Benchmark for YbNi2 (Fd-3m)

### Formation energy
| source | value | notes |
|---|---|---|
| expt. | -96.01 kJ/mol, or -0.3317 eV/atom | formation enthalpy, Knudsen effusion vapour pressures |
| DFT (r2SCAN) | -0.316 eV/atom | calculated |

### Band gap
| source | value | notes |
|---|---|---|
| expt. | 0 eV | a metal, no gap |
| DFT (r2SCAN) | 0.00 eV | calculated |

### Curie temperature
| source | value | notes |
|---|---|---|
| expt. | 9 K | for Yb, of the Yb moments, by SQUID magnetometry, on a polycrystal |
| DFT (r2SCAN) | 103 K | calculated |

### Volume
| source | value | notes |
|---|---|---|
| expt. | 14.91 Å³/atom | diffraction |
| DFT (r2SCAN) | 14.61 Å³/atom | calculated |

### Lattice constant a
| source | value | notes |
|---|---|---|
| expt. | 7.099 Å | diffraction |
| expt. | 7.096 Å | cubic Laves phase C15, 300 K, powder XRD |
| expt. | 7.06 Å | C15 Cu2Mg type |
| DFT-PBEsol | 7.001 Å | calculated |